1. WTe2, sheet: PBEsol mean in-plane Young's modulus of the sheet 91.05 N/m
2. rhombohedral SnHgS2 in R3m, lattice fixed to that of PbHgS2: PBE hole mass (harmonic mean over directions) 0.827 m_e
3. orthorhombic ZrMoGeSi3 in Amm2, [100] axis strained uniaxially by -0.75%: PBE density of states within about 0.2 eV of the Fermi level 0.396 states/eV per atom
4. GaAlSb2 in Cm: PET-OMAD-S (machine-learned potential) volume 29 Å³/atom
5. fluorite-type AuAl2, [001] axis strained uniaxially by +1.5%: PBEsol lowest optical phonon at the zone centre (negative if imaginary) 226.6 cm⁻¹
6. cubic MgHgF3 in Pm-3m: PET-MAD-S 1.6 (machine-learned potential) energy of formation -2.6 eV/atom
7. rhombohedral AgScF4 in R-3m: SevenNet-l3i5 (machine-learned potential) elastic constant C44 8.71 GPa
8. Ti5C2N3 in R-3m, on the lattice of Hf5C2N3: PBEsol density of states within about 0.2 eV of the Fermi level 0.426 states/eV per atom
9. cubic BaCaSn2O6 in Fm-3m: rigid-ion Morse (force field) bulk modulus 156 GPa
10. monoclinic Mg4S3Te in Pm, [010] axis strained uniaxially by +2.25%: r2SCAN longest distance from S to its first shell of neighbours 2.499 Å, mean transverse strain -0.852 %
11. DyY in P-6m2: LDA (VWN) calculated band gap 0.0 eV
12. trigonal PbZnTe2 in P3m1: rev-vdW-DF2 hole mass (harmonic mean over directions) 0.381 m_e
13. tetragonal NaLiCl2 in P4/mmm: TPSS volume 20 Å³/atom
14. tetragonal Al2PAs in P-4m2, under +4.5% shear between [100] and [001]: PBE mean distance to the nearest neighbour 2.402 Å, shortest distance from As to its first shell of neighbours 2.441 Å, longest distance from As to its first shell of neighbours 2.486 Å
15. Zn2SnGeO6 in R3, +0.8% biaxial strain in the (10-10) plane: PBEsol lattice constant c 13.69 Å, density 6.586 g/cm³, mean distance to the nearest neighbour 1.947 Å, shortest distance from Sn to its first shell of neighbours 2.041 Å, longest distance from Sn to its first shell of neighbours 2.138 Å, strain normal to the (10-10) plane -0.633 %
16. rhombohedral Sb8Te9 in R-3m, [11-20] axis strained uniaxially by -2%: revPBE+D3(BJ) volume 31 Å³/atom; vs measured: unstrained Sb8Te9 (R-3m): volume 31.85 Å³/atom (293 K, diffraction)
17. orthorhombic AlB7N8 in Imm2: vdW-DF2 (remark: doubtful: it includes the strain energy of another functional's geometry) energy of formation -1.3 eV/atom
18. tetragonal YOCl in P4/nmm, +3% biaxial strain in the (001) plane: rev-vdW-DF2 hole mass (harmonic mean over directions) 1.031 m_e
19. trigonal Al5InN6 in P31m, (0001)-plane biaxial strain: +3%: PBE energy relative to the unstrained cell 23.85 meV/atom, mean in-plane stress, positive in tension 10.61 GPa
20. ZrNBr, sheet, +2% biaxial strain in its plane: PBEsol electron affinity 4.7 eV
21. h-BN in P63/mmc: SevenNet-0 (machine-learned potential) (remark: doubtful: it includes the strain energy of another functional's geometry) energy relative to the P-6m2 structure 1.15 meV/atom
22. trigonal Cu2Al3 in P-3m1, (0001)-plane biaxial strain: -1.6%: PET-OMat-S (machine-learned potential) volume 15 Å³/atom
23. wurtzite InP in P63mc, -1% biaxial strain in the (0001) plane: HSE03 calculated band gap 1.4 eV; vs measured: InP (P63mc): band gap 1.42 eV (nanostructure, 300 K, photoluminescence)
24. β-MnB, AFM, alternating (010) planes: PBE volume 8 Å³/atom; vs measured: MnB (Pnma): volume 8.58 Å³/atom (diffraction)